DFT results

| formula | symmetry | case | theory | calculated energy gap [eV] | measured |
|---|---|---|---|---|---|
| SrC5 | Cmmm | - | r2SCAN meta-GGA | 0.0 | - |
| corundum-type Mg4Ta2O9 | P-3c1 | - | HSE06 hybrid DFT | 6.0 | - |
| In₂CsAs₂ | I4/mmm | - | r²SCAN+rVV10 | 0.0 | - |
| Mn₅CaAs₄ | P-3m1 | - | HSE06 hybrid DFT | 0.7 | - |
| bromine monochloride | P3₁21 | start: r²SCAN | GW (G0W0 from r²SCAN) | 3.1 | - |
| BaCsP | F-43m | - | HSE06 hybrid DFT | 1.5 | - |
| LiGeS | P-3m1 | - | HSE06 hybrid DFT | 0.5 | - |
| HgZnAsO4 | P-1 | - | HSE06 hybrid DFT | 3.7 | - |
| LiMgN | P4/nmm | - | HSE06 hybrid DFT | 2.1 | LiMgN (alloy, Fm-3m): band gap 3.3 eV |
| BaAl(BO3)F2 | P63/m | - | HSE06 hybrid DFT | 8.3 | BaAl(BO3)F2 (P-62c): optical gap 7.52 eV (UV absorption edge) |
| NbBa₂TlO₆ | Fm-3m | - | an optimally tuned hybrid with spin-orbit coupling | 4.0 | - |
| K4PdH4Te | C2/m | - | HSE06 hybrid DFT | 2.9 | - |